Simulation summary

We ran PBE+U on Na3Sr2VO6 [Fddd] and found that its lattice parameter along the a axis is 6.758 angstrom, its b-axis length is 9.690 angstrom and its lattice parameter c is 20.58 angstrom.

When Sc2Ta2Al3 [P6/mmm] is calculated with DFT (PBEsol), the lattice parameter along the a axis is 5.230 angstrom, the lattice parameter c is 5.262 angstrom, the density ρ is 7.098 g/cc and the average nearest-neighbor distance is 2.702 angstrom.

When Ni3Al [Fm-3m] is calculated with DFT (PBEsol), the lattice parameter along the a axis is 5.596 angstrom, the density ρ is 7.696 g/cc, the average nearest-neighbor distance is 2.423 angstrom, the min. Al–1NN distance is 2.423 angstrom and the maximum distance from Al to its first-shell neighbors is 2.423 angstrom. Experimentally, Ni3Al (Pm-3m) has a density of 7.293 g/cm³ (X-ray).

We ran DFT (PBEsol) on a sheet of NbMoS4 and found that its lattice parameter along the a axis is 3.233 angstrom, its b-axis length is 5.604 angstrom, its average nearest-neighbor distance is 2.410 angstrom, its geometric thickness (center to center of the outermost atoms) is 3.117 angstrom, its min. S–1NN distance is 2.402 angstrom and its maximum distance from S to its first-shell neighbors is 2.455 angstrom.

When Ag2PbO2 (silver plumbite) [C2/c] (under uniaxial strain of -1% in the [100] direction) is calculated with DFT (PBE), the lattice parameter along the a axis is 8.710 angstrom, the b-axis length is 9.155 angstrom, the lattice parameter c is 6.217 angstrom, the density ρ is 8.112 g/cc, the average nearest-neighbor distance is 2.138 angstrom and the min. Pb–1NN distance is 2.275 angstrom. When Ag2PbO2 (C2/c) is measured, b = 8.704 Å (crystal structure refinement, on the paper's own axes).

When Ba3HfO5 [I4/mcm] is calculated with DFT-LDA (remark: doubtful), the lattice parameter along the a axis is 7.156 angstrom.

We ran r2SCAN meta-GGA on La3GeN3O2 [Fmm2] and found that its lattice parameter along the a axis is 9.707 angstrom, its b-axis length is 11.47 angstrom, its lattice parameter c is 9.551 angstrom, its density ρ is 7.038 g/cc and its average nearest-neighbor distance is 2.143 angstrom.

We ran rev-vdW-DF2 on CrPS4 (chromium phosphorus tetrasulfide) [C2/m] (magnetic ordering: ferromagnetic) and found that its lattice parameter along the a axis is 10.89 angstrom, its b-axis length is 7.221 angstrom, its lattice parameter c is 6.071 angstrom, its density ρ is 2.941 g/cc, its average nearest-neighbor distance is 2.116 angstrom and its lattice angle β of the conventional cell is 92.17 °. Measurements on CrPS4 (C2) find a density of 2.88 g/cm³ (directly measured density). Measurements on CrPS4 (C2/m) find a = 10.857, b = 7.248, c = 6.142 Å (powder X-ray diffraction, on the paper's own axes).

When LaScAl2O6 [P4/mmm] (at 10 GPa) is calculated with DFT (PBE), the lattice parameter along the a axis is 3.676 angstrom, the lattice parameter c is 7.336 angstrom, the density ρ is 5.591 g/cc, the average nearest-neighbor distance is 1.971 angstrom, the min. Sc–1NN distance is 2.538 angstrom and the maximum distance from Sc to its first-shell neighbors is 2.599 angstrom.

We ran DFT (PBE) on ordered In0.5Ga0.5Te [I222] and found that its lattice parameter along the a axis is 7.007 angstrom, its b-axis length is 8.398 angstrom, its lattice parameter c is 8.496 angstrom, its density ρ is 5.843 g/cc, its average nearest-neighbor distance is 2.910 angstrom and its min. Te–1NN distance is 2.691 angstrom.

When HgB2TiO6 [R-3] (-1.5% biaxial strain in the (0001) plane) is calculated with DFT (PBEsol), the lattice parameter along the a axis is 4.771 angstrom, the lattice parameter c is 15.69 angstrom, the density ρ is 5.896 g/cc, the average nearest-neighbor distance is 1.532 angstrom, the min. B–1NN distance is 1.375 angstrom and the maximum distance from B to its first-shell neighbors is 1.375 angstrom.

When a 2D sheet of InOCl (indium oxide chloride) is calculated with DFT (PBE), the lattice parameter along the a axis is 3.576 angstrom, the b-axis length is 4.150 angstrom, the average nearest-neighbor distance is 2.301 angstrom, the geometric thickness (center to center of the outermost atoms) is 5.676 angstrom, the min. O–1NN distance is 2.173 angstrom and the maximum distance from O to its first-shell neighbors is 2.258 angstrom.

We ran DFT (PBE) on Fe (elemental iron) [I4/mmm] and found that its lattice parameter along the a axis is 2.423 angstrom, its density ρ is 8.472 g/cc and its average nearest-neighbor distance is 2.423 angstrom. Measurements on Fe (Im-3m) find a density of 7.874 g/cm³ (at STP).

When Ba2SrZr2SnO9 [P3m1] is calculated with DFT (PBE), the lattice parameter along the a axis is 5.937 angstrom, the lattice parameter c is 7.262 angstrom, the density ρ is 6.049 g/cc, the average nearest-neighbor distance is 2.262 angstrom, the min. Sr–1NN distance is 2.903 angstrom and the maximum distance from Sr to its first-shell neighbors is 2.977 angstrom.

When PbSnF4 (lead tetrafluorostannate) [C2221] (+2% biaxial strain parallel to (010)) is calculated with r2SCAN meta-GGA, the lattice parameter along the a axis is 7.252 angstrom, the b-axis length is 7.208 angstrom, the lattice parameter c is 8.347 angstrom, the density ρ is 6.118 g/cc, the average nearest-neighbor distance is 2.201 angstrom and the min. Sn–1NN distance is 2.102 angstrom. As measured, unstrained PbSnF4 (tetragonal, P4/nmm) has a density of 6.57 g/cm³ (X-ray density).

We ran DFT (PBEsol) on Fe3Co3Mg2C2 [P4mm] and found that its lattice parameter along the a axis is 3.752 angstrom, its lattice parameter c is 7.513 angstrom, its density ρ is 6.548 g/cc, its average nearest-neighbor distance is 2.023 angstrom, its min. Co–1NN distance is 1.869 angstrom and its maximum distance from Co to its first-shell neighbors is 1.882 angstrom.